Simulation summary

PBE run on AuInSn(110) surface [I4mm, No. 107], 7.0 Å film finished: avg. NN distance r_NN = 2.902 angstrom, slab thickness between the outermost nuclei = 5.320 angstrom, minimum nearest-neighbour distance = 2.861 angstrom
LAK run on ZrTaC2 [P4/mmm], neutral Ta-on-Zr antisite, 32-atom cell finished: DOS near E_F (about ±0.4 eV) = 0.243 states/eV per atom
BLYP run on MgSnAs₂(112̄0) surface [R3m, No. 160], 4.3 Å film (remark: doubtful: it includes the strain energy of another functional's geometry) finished: specific surface energy = 0.30 J/m2
PBE+rVV10L run on 3R-MoS₂, freestanding sheet, 1 layer finished: cleavage energy E_cl = 0.30 J/m2
r2SCAN+D3(BJ) run on WZrS₃Se [P3m1, No. 156], neutral W-site vacancy (V_W), 24-atom cell finished: DOS near E_F (about ±0.4 eV) = 0.432 states/eV per atom
EAM (force field) run on L10 FeNi [P4/mmm] finished: volume per atom = 10.3 A^3/atom; vs measured: volume = 11.49 Å³/atom (diffraction)
PBEsol run on Si4Ge2CSn [Pm] finished: average distance from Ge to its 4 nearest neighbors = 2.397 angstrom, average distance from C to its 4 nearest neighbors = 2.034 angstrom
PBE run on MgZn₃O₄ [Amm2, No. 38] finished: theoretical largest gap near E_F = 1.263 eV, theoretical ε(lowest unoccupied) − ε(highest occupied) = 1.263 eV; vs measured: MgZn3O4 (alloy, P63mc): band gap = 3.83 eV (film, optical absorption)